According to r2SCAN+rVV10, trigonal CaAl2C2 (space group P-3m1) has a magnetic moment of 0.00 μB per atom.
At the an optimally tuned hybrid (PBE-based) level, tetragonal AlSbO4 (space group P-421m) shows an optimally tuned short-range exact-exchange fraction of 30.7 % and a Wannier spread Ω of the orbital used for tuning of 0.89 Å².
According to revTPSS, a H interstitial defect (H_i) in orthorhombic PdIn3 (space group Cmcm) (remark: in a cell of 16 atoms) has a binding energy for single-H insertion of -0.99 eV and a partial atomic volume of a single added H atom of 6.4 Å^3.
According to r2SCAN+U, orthorhombic MnF2 (space group Pbca) has a density ρ of 4.37 g/cm3 and an energy relative to competing phases of 5 meV/atom. When MnF2 (P42/mnm) is measured, the density is 3.98 g/cm³ (given as specific gravity).
At the r2SCAN+DMFT at 1000 K with a U on the anions, paramagnetic, at long wavelengths level, rhombohedral AlVO3 (space group R-3) (double counting: following, kelvin: 1000, wavelength: 633) shows a long-wavelength refractive index from DMFT of 1.94.
According to HSE06, trigonal NaYZn2S4 (space group P-3m1) has a calculated E_g (direct) of 3.32 eV and a bandgap calculated with spin–orbit coupling (SOC) of 2.95 eV.
At the r²SCAN level, the (010) surface of PbIn16Se7S16 (space group Cm) (remark: perhaps lowered by a distortion) shows a γ_surf of 0.40 J/m^2.
At the r2SCAN+U level, Ca3Fe2Si3O12 (space group Ia-3d) shows a volume of 11.0 Å^3/atom. When it is measured, the volume is 10.96 Å³/atom (diffraction).
According to HSE06, Zn2Be3Ge2Si3N10 (space group Pmc21) has a heat of formation of -0.84 eV per atom.
According to r²SCAN, orthorhombic SmThGe2 (space group Cmcm) has a density of states at the Fermi level of 0.39 per eV per atom.
According to r2SCAN+U, Tl2Ti2O7 (space group Fd-3m) has a heat of formation of -2.13 eV per atom.
According to HSE06, with the vacuum from r2SCAN, the (010) surface of GaAlAs2O8 (space group P-1) has an ionization energy I from DFT-HSE06 of 10.10 eV and a HSE06 electron affinity of 5.95 eV.
At the r2SCAN+D4 level, orthorhombic BiCu2SbS4 (space group Pmn21) shows a minimum principal strain per unit electric field along the polar axis of -0.5 pC/N, a maximum thickness-shear electromechanical coupling coefficient k² of 2.2 %, a largest transverse piezoelectric stress coefficient e31,f of a film clamped in plane of 0.48 C/m2 and a largest ratio of the squared effective piezoelectric coefficient e31,f to the absolute permittivity of 0.8 GPa.
At the r2SCAN+rVV10 level, the (010) surface of monoclinic CsKAgNbS4 (space group C2/c) (against: InP) shows an IE (semilocal DFT) of 4.63 eV and a semi-local DFT electron affinity (EA) of 2.16 eV.
According to r²SCAN, the (211) surface of cubic WPd12 (space group Im-3) has a γ_surf of 1.75 J/m^2.
At the r²SCAN level, Sc3Ti3BTe2 (space group P-62m) shows a bulk elastic modulus of 96 GPa.
According to r²SCAN, trigonal Hg2Al2Hf9N6 (space group P-3m1) has a heat of formation of -1.31 eV per atom.
According to HSE06, TlScSiSeS3 (space group P21) has a calculated bandgap energy of 2.89 eV.
According to r²SCAN, hexagonal Hf2N2Te (space group P63/mmc) has a volume of 17.0 Å^3/atom.
At the r²SCAN level, monoclinic Ag14Hg6TcSi7O28 (space group C2) (remark: the magnetic order is undecided) shows a magnetic moment of 0.07 μB per atom.
At the r²SCAN level, orthorhombic Sc2TeS2 (space group Immm) shows a magnetic moment of 0.00 μB per atom.
According to r²SCAN, trigonal Ni5Cu10BN (space group P3m1) (remark: the magnetic order is undecided) has a magnetic moment of 0.18 μB per atom.
According to HSE06, monoclinic Sn3GeO8 (space group P21/c) has a calculated bandgap energy of 2.90 eV.
At the MS2 level, monoclinic Hf2Ta4Rh5Ir2Sb7 (space group C2) shows a calculated E_g (direct) of 1.21 eV.
According to r²SCAN, Nb2Mn2FeSi (space group Cmcm) has a bulk elastic modulus of 170 GPa.
At the the study of a defect (r2SCAN, against HSE06's band edges) level, a H interstitial defect (H_i) in tetragonal RbCuZnTe2 (space group I-4m2) shows a ΔE_f of the defect at midgap under optimal growth conditions for its formation of 1.93 eV and a formation energy of H_i⁺ at the VBM of 1.01 eV.
At the r²SCAN level, tetragonal KNi5InN2 (space group P4/mmm) shows a volume of 14.2 Å^3/atom.
According to r2SCAN+rVV10, cubic In7GaP8 (space group F-43m) has a bulk elastic modulus of 72 GPa.
At the an optimally tuned hybrid (PBE-based) level, KSrCaNF2 (space group P3m1) shows an optimally tuned short-range exact-exchange fraction of 18.0 % and a Wannier spread Ω of the orbital used for tuning of 2.29 Å².
According to r²SCAN, tetragonal TiCoGe (space group P4/nmm) has a magnetic moment of 0.26 μB per atom.
At the r²SCAN level, monoclinic FeCo2Ge4 (space group C2/m) shows a calculated bandgap energy of 0.25 eV.
At the the study of doping limits (r2SCAN+rVV10, against HSE06's band edges) level, hexagonal BaCaTe2 (space group P63/mmc) shows an n-type pinning energy below the CBM of -1.13 eV and an E_F − E_V at the p-type doping limit of -0.62 eV.